Calculated properties

Zn2SSe (space group P3m1, no. 156)
functional: PET-OMat-S (machine-learned potential)
remark: without LO-TO splitting
highest zone-center phonon frequency: 283 cm⁻¹

Ge2Sc2Te5 (space group P-3m1, no. 164), P-3m1 order with 0% unlike pairs
functional: rev-vdW-DF2
density of states within about 0.4 eV of the Fermi level: 0.522 states/eV per atom
energy relative to the P-3m1 order with 29% unlike pairs: 70.42 meV/atom

Hg3ZnCdSeTe4 (space group Cm, no. 8), +2.4% biaxial strain in the (010) plane
functional: HSE06 hybrid DFT
theoretical band gap: 0.16 eV

Heusler MnCo2Si (space group Fm-3m, no. 225)
functional: DFT (PBE)
density of states within about 0.2 eV of the Fermi level: 0.300 states/eV per atom
mean Fermi velocity: 5.213 10⁵ m/s
spin polarisation near the Fermi level: 99.69 %
largest spin moment on one atom: 2.890 μB
experiment: ordered moment 3.57 μB (Heusler, for Mn)

InGa2AlO6 (space group R3)
functional: r2SCAN meta-GGA
hole mass (harmonic mean over directions): 1.681 m_e
shear modulus (Hill average): 100.4 GPa
Young's modulus (Hill average): 260.4 GPa
elastic constant C11: 395.3 GPa
elastic constant C12: 173.1 GPa

HfAl (space group P4/mmm, no. 123), on the lattice of TiAl
functional: r2SCAN meta-GGA
mean distance to the nearest neighbour: 2.815 Å
mean distance from the Hf site to its 12 nearest neighbours: 2.832 Å

Nb2VNi9 (space group P63mc)
functional: DFT (PBE)
lattice constant a: 4.698 Å
lattice constant c: 15.33 Å

cubic indium mononitride
functional: DFT (PBE)
lattice constant a: 5.052 Å
density: 6.637 g/cm³
mean distance to the nearest neighbour: 2.187 Å
shortest distance from In to another atom: 2.187 Å
experiment: a = 4.98 Å (cubic, 300 K), density 6.97 g/cm³ (cubic, X-ray)

Al2PCl2Br (space group P2/m, no. 10)
functional: DFT-LDA
volume: 24.8 Å³ per atom

ScInN2 (space group C2/m, no. 12)
functional: HSE06 hybrid DFT
theoretical band gap: 2.60 eV

Cd2SSe (space group P3m1, no. 156), P3m1 order with 38% unlike pairs
functional: DFT (PBEsol)
density: 5.263 g/cm³
mean distance to the nearest neighbour: 2.560 Å
lattice constant a: 4.216 Å
lattice constant c: 27.53 Å

chalcopyrite MgSiP2 (space group I-42d), -1.5% biaxial strain in the (001) plane
functional: DFT-LDA
mean electron effective mass: 0.34 electron masses

NbW3Se5Te3 (space group Cm, no. 8)
functional: PBE+D3(BJ)
lattice constant a: 26.65 Å
lattice constant b: 3.399 Å
lattice constant c: 5.887 Å
density: 9.081 g/cm³
mean distance to the nearest neighbour: 2.590 Å
β of the conventional cell: 102.8 °

MnGa4 (space group Im-3m), +3% uniaxial strain along [111]
functional: SevenNet-0 (machine-learned potential)
energy relative to the unstrained cell: 3.905 meV/atom
uniaxial stress, positive in tension: 2.399 GPa

TaMg (space group Pm-3m, no. 221)
functional: r2SCAN meta-GGA
density of states within about 0.2 eV of the Fermi level: 0.788 states/eV per atom

Li2CdSiO4 (space group C2221, no. 20), +1.5% uniaxial strain along [001], other dimensions held
functional: HSE06@PBE
theoretical band gap: 4.39 eV

InAlP2 (space group P-4m2, no. 115), +0.8% biaxial strain in the (001) plane
functional: GFN1-xTB (tight binding)
energy relative to the unstrained cell: 0.793 meV/atom
mean in-plane stress, positive in tension: 0.665 GPa

Pb3Ti2SnO9 (space group Pm, no. 6), -2% biaxial strain in the (001) plane
functional: PBE+U
hole mass (harmonic mean over directions): 0.536 m_e

CoPt2Fe (space group Pmmm, no. 47)
functional: MACE-MPA-0 (machine-learned potential)
formation energy: -0.17 eV per atom

lutetium sesquioxide (Lu2O3) (space group R-3, no. 148)
functional: DFT (PBE)
remark: doubtful
volume: 14.8 Å³ per atom
experiment: Lu2O3 (I213): volume 14.02 Å³/atom (diffraction)

Pd2NiZn (space group Pmm2, no. 25)
functional: DFT (PBE)
volume: 13.8 Å³ per atom

wurtzite indium monoantimonide, +1.6% biaxial strain in the (0001) plane, other dimensions held
functional: PBEsol0
theoretical band gap: 0.61 eV
experiment: unstrained InSb (zincblende, F-43m): band gap 0.18 eV (298 K)

InBSb2 (space group R3m, no. 160)
functional: r2SCAN meta-GGA
density of states within about 0.2 eV of the Fermi level: 0.143 states/eV per atom

Cd6SSe2Te3 (space group C2, no. 5)
functional: DFT (PBE)
mean distance from the Cd site to its 6 nearest neighbours: 2.988 Å

Mg3ZnO4 (space group Pmm2, no. 25)
functional: rigid-ion Morse (force field)
volume: 11.2 Å³ per atom

AlGa2P2As (space group I-4m2, no. 119)
functional: DFT (PBE)
mean electron effective mass: 0.11 electron masses

SnPbF8, sheet
functional: HSEsol
theoretical band gap: 4.49 eV

LiMoP2O8 (space group P3)
functional: DFT (PBE)
largest spin moment on one atom: 0.886 μB
energy relative to the P21/c structure: 28.13 meV/atom

Ba2AsVO6 (space group Amm2, no. 38)
functional: MACE-MPA-0 (machine-learned potential)
shear modulus (Hill average): 26.13 GPa
Young's modulus (Hill average): 68.80 GPa

InGaS2 (space group P-6m2, no. 187)
functional: DFT-LDA
remark: without LO-TO splitting
highest zone-center phonon frequency: 343 cm⁻¹

AlVAs2I2 (space group Cm), -1.5% uniaxial strain along [010]
functional: DFT-LDA
density of states within about 0.2 eV of the Fermi level: 0.517 states/eV per atom
largest spin moment on one atom: 0.000 μB

beta-gallium monoselenide, +2.4% biaxial strain in the (0001) plane
functional: r2SCAN meta-GGA
hole mass (harmonic mean over directions): 0.200 m_e
experiment: unstrained GaSe (hexagonal, P63/mmc): hole mass 0.2 m_e (along c)